Cd3ZnTe3S (space group Pmm2, No. 25) / DFT (PBEsol) / theoretical smallest direct gap: 0.387 eV
AgCNS (space group R3m, No. 160) / B1WC / theoretical smallest direct gap: 3.769 eV
SrCaWMoO8 (space group I-4, No. 82) / DFT-LDA / theoretical smallest direct gap: 3.817 eV
silver aluminum selenide (AgAlSe2) (space group P42/m, No. 84) / DD-PBE0+SOC / theoretical smallest direct gap: 4.286 eV; vs lab value: AgAlSe2 (I-42d): band gap = 2.5 eV
scandium gallium nitride (Sc4GaN5) (space group I4/m, No. 87) / WC / theoretical smallest direct gap: 1.310 eV
cesium lithium telluride (CsLiTe) (space group Pnma, No. 62) / HSE06 hybrid DFT / theoretical smallest direct gap: 3.066 eV
antifluorite Mg2Si, -1.2% [001] uniaxial strain / r2SCANh / theoretical smallest direct gap: 2.917 eV; vs lab value: unstrained Mg2Si (Fm-3m): smallest direct gap = 2.17 eV
ZnAlBO4 (space group I-4, No. 82), -0.8% equibiaxial strain in (001) / r2SCAN meta-GGA / theoretical smallest direct gap: 5.136 eV
LaTaN2O (space group Fmm2) / r2SCAN meta-GGA / theoretical smallest direct gap: 1.834 eV; vs lab value: LaTaN2O (alloy, Imma): band gap = 2.0 eV (optical measurement)
B2AsSb (space group P-4m2), +1.5% shear strain between [100] and [001] / DFT (PBEsol) / theoretical smallest direct gap: 0.795 eV
barium scandium silver selenide (BaScAgSe3) (space group Cmcm, No. 63) / GAM / theoretical smallest direct gap: 1.234 eV
Li-Ti-Pd-Al compound LiTiPdAl (space group F-43m, No. 216) / DFT-LDA / theoretical smallest direct gap: 1.215 eV
SbNbO4 (space group Cmc21, No. 36), -0.8% equibiaxial strain in (001) / HSE06 hybrid DFT / theoretical smallest direct gap: 3.577 eV / energy relative to the unstrained cell: 1.254 meV/atom / mean in-plane stress, positive in tension: -1.803 GPa; vs lab value: unstrained SbNbO4 (Pna21): band gap = 3.1 eV (powder, diffuse reflectance)
beryllium mercury magnesium sulfide (BeHgMg2S4) (space group R3m, No. 160) / GW (G0W0@r2SCAN) / theoretical smallest direct gap: 2.527 eV
β-BeO, at 5 GPa / HSE06 hybrid DFT / theoretical smallest direct gap: 9.306 eV; vs lab value: BeO (P63mc) at ambient pressure: band gap = 10.59 eV (ground-state structure, not zinc-blende)
CdAt2 (space group R-3m), at 1.5 GPa / rMS-RPBEl / theoretical smallest direct gap: 1.634 eV
Mg3PBr3 (space group Pm-3m) / SCAN+rVV10 / theoretical smallest direct gap: 2.141 eV
B2NP (space group R3m, No. 160), +4.5% equibiaxial strain in (10-10) / QSGW / theoretical smallest direct gap: 1.858 eV
lanthanum scandium indium nitride (LaScInN3) (space group P2/m, No. 10) / r2SCAN+rVV10 / theoretical smallest direct gap: 1.037 eV
lithium sulfide (LiS2) (space group P21/c, No. 14) / r2SCANh / theoretical smallest direct gap: 1.382 eV
AlAsO4 (space group I-4, No. 82), +2% equibiaxial strain in (001) / vdW-DF / theoretical smallest direct gap: 4.772 eV
zirconium tin platinum selenide (Zr2SnPtSe8) (space group P3m1, No. 156) / HSE12 / theoretical smallest direct gap: 1.619 eV
indium telluride (InTe) (space group R3m, No. 160) / vdW-DF2 (remark: doubtful: the k-points may have missed a band edge, or a crossing of bands) / theoretical smallest direct gap: 0.382 eV; vs lab value: InTe (tetragonal TlSe-type, I4/mcm): band gap = 0.4 eV (77 K, scanning tunnelling spectroscopy)
magnesium cadmium mercury sulfide (MgCdHg2S4) (space group Cm, No. 8) / DFT-LDA / theoretical smallest direct gap: 0.312 eV